PuRu (Pm-3m): theory against experiment

Volume
- measured: 19.03 Å³/atom (diffraction)
- calculated, PET-OMat-S (machine-learned potential): 19.23 Å³/atom